r²SCAN run on RuCu (Pm-3m) finished: D_calc = 10.91 g cm⁻³, mean NN distance = 2.534 Å, lattice parameter a = 2.926 Å, average Ru-site bond length (8 nearest neighbors) = 2.534 Å
HSE06+D3 run on gamma-InSe, uniaxially strained by -1% along [1-100] finished: cell volume per atom = 29.9 Å3/atom
r²SCAN-L run on Co4RuNiAl2 (Cmmm) (remark: doubtful: it includes the strain energy of another functional's geometry) finished: heat of formation = -0.16 eV atom⁻¹
HSE06+D3(BJ) run on TaTi2S4Se2 (P3m1) finished: computed VBM–CBM gap = 0.00 eV
LDA run on TaS2 (R-3m), external pressure of 6 GPa finished: cell volume per atom = 17.0 Å3/atom; vs observed: TaS2 (Fmm2) at ambient pressure: volume = 35.06 Å³/atom (diffraction)
r²SCAN run on Cu3Sn (P6_3/mmc) finished: cell volume per atom = 14.1 Å3/atom; vs observed: Cu3Sn (Cmcm): volume = 14.28 Å³/atom (293 K, diffraction)
SCAN run on Y2AuMg (Fm-3m), (111)-plane biaxial strain: +1% finished: electronic density of states near the Fermi level (within about 0.2 eV) = 0.693 states/eV per atom, average Fermi velocity = 4.135 10⁵ m/s
PET-OMat-S (machine-learned potential) run on Hg3Ni4Si (P4/mmm), at 9 GPa finished: cell volume per atom = 13.7 Å3/atom
HSE run on LiAgB2S4 (I-4), under +2.25% shear between [110] and [001] finished: mean NN distance = 2.070 Å, shortest Li–X distance (X in the first shell) = 2.443 Å, longest Li–neighbour distance in the first coordination sphere = 2.460 Å
TASK run on Mo2GeSe6 (C2/m) finished: computed VBM–CBM gap = 0.00 eV
rev-vdW-DF2 run on Zn4SbP3Cl4 (Cm) finished: m_h* (harmonic average over directions) = 0.384 m_e
HSE run on Hf4TiAl3 (Fmmm), +4.5% biaxial strain in the (001) plane finished: electronic density of states near the Fermi level (within about 0.2 eV) = 0.619 states/eV per atom